Simulation summary

| Crystal | Symmetry | Case | Theory | Remark | Result | expt. |
|---|---|---|---|---|---|---|
| L12 Ni3In | - | Ga incorporated on the In sublattice, 1 in 8 | GGA-PBEsol | - | DOS near EF (about ±0.4 eV) 1.118 states/eV per atom; spin polarisation in the vicinity of the Fermi level -27.76 %; total magnetization of the cell 5.703 μB; highest spin moment of any atom 0.279 μB | - |
| Sc7Cl12 | #148 | In incorporated on the Sc sublattice (6-fold site), 1 in 14 | HSE | - | DOS near EF (about ±0.4 eV) 0.169 states/eV per atom | - |
| (11-20) RbAlSbH surface | #160 | 8.7 Å film | HSE | - | IP 4.0 eV | - |
| YCu2As2 | #164 | - | PET-OMat-S (machine-learned potential) | - | elastic modulus C44 23.46 GPa; Poisson's ratio (Hill) 0.341; longitudinal wave velocity of the polycrystalline aggregate 4.503 km/s; speed of sound (shear waves, polycrystal) 2.213 km/s; θD from elastic constants 278.2 K | - |
| (110) RuIr4 surface | #87 | 8.5 Å film | HSE | - | DOS near EF (about ±0.2 eV) 0.839 states/eV per atom | - |
| YAB (YAl3B4O12) | #155 | Ga incorporated on the Al sublattice, 1 in 6 | HSE | - | theoretical widest DOS gap near the Fermi level EF 7.267 eV; theoretical HOMO-LUMO energy gap ΔEHL 7.267 eV | undoped YAl3B4O12 (R32): optical gap = 7.29 eV (vacuum-ultraviolet transmission cutoff) |
| La6Sn2Te3S | #2 | neutral H interstitial, 36-atom cell | GGA-PBEsol | - | DOS near EF (about ±0.4 eV) 0.429 states/eV per atom | - |
| Pd5Au2Sb | #12 | - | GGA-PBEsol | - | DOS near EF (about ±0.4 eV) 0.457 states/eV per atom | - |
| (010) Ga3AlSeTe5 surface | #8 | 6.2 Å film | HSE | - | surface energy 0.3 J m-2 | - |
| Fe2Pt2PdMn2Ni | C2/m | - | HSE | - | net magnetization 2.0 μ_B/atom | - |
| ZrSnSe4 | #11 | - | HSE06+D3 | - | mean atomic volume 27 A^3/atom | - |
| (111) Cu3Au-type MgPt3 surface | - | 11.3 Å film | HSE | doubtful: it includes the strain energy of another functional's geometry | surface energy 1.6 J m-2 | - |
| Sc2TiGa9 | #123 | neutral Sc self-interstitial, 24-atom cell, from the pure elements | r²SCAN | - | formation energy E_f 2.7 eV | - |
| (100) V8Ni surface | #139 | 13.0 Å film | GGA-PBEsol | doubtful: the cells may be in different spin or electronic states, so their differences needn't come from the stated change | DOS near EF (about ±0.2 eV) 1.162 states/eV per atom | - |
| alpha-MoB2 | - | C incorporated on the B sublattice, 1 in 16 | PET-MAD-S 1.6 (machine-learned potential) | - | substitutional energy 1.6 eV | - |
| HfZrS2Se2 | - | Bi substituting for Zr in a sheet, 25% Bi | GGA-PBEsol | - | electron work function 6.2 eV | - |